{"formula": "Al2MgS2Se2", "sg": "C2, monoclinic", "xc": "DFT (PBEsol)", "volume [Å³/atom]": 23.3}
{"formula": "ZnCdS2", "sg": "P3m1, trigonal", "xc": "Stillinger-Weber (force field)", "volume [Å³/atom]": 22.1}
{"formula": "magnesium hydride", "sg": "Imma, orthorhombic", "case": "starting from the Imma phase", "xc": "DFT (LDA)", "volume [Å³/atom]": 16.2, "expt.": "MgH2 (P42/mnm): volume = 10.27 Å³/atom (diffraction)"}
{"formula": "SnSSe", "sg": "P-3m1", "xc": "r2SCAN+rVV10", "volume [Å³/atom]": 24.6}
{"formula": "brookite titania", "sg": "Pbca, orthorhombic", "case": "uniaxial strain ∥ [001]: -2%", "xc": "GFN1-xTB (tight binding)", "volume [Å³/atom]": 9.5, "expt.": "unstrained TiO2 (Pbca): volume = 10.72 Å³/atom (diffraction)"}
{"formula": "SnSiO4", "sg": "Cmmm, orthorhombic", "xc": "SevenNet-l3i5 (machine-learned potential)", "volume [Å³/atom]": 10.1}
{"formula": "ScCuSi", "sg": "P-62m", "xc": "SevenNet-0 (machine-learned potential)", "volume [Å³/atom]": 15.6}
{"formula": "HfTiSnSiO8", "sg": "I-4m2", "xc": "DFT (PBEsol)", "volume [Å³/atom]": 11.3}